Compound & Method & Formation enthalpy [eV/atom] & measured \\
\hline
orthorhombic GeS$_{2}$ & r2SCAN+rVV10 & -0.39 & GeS2 (P21/c): formation enthalpy = -125 kJ/mol (at 298 K, by fluorine bomb calorimetry) \\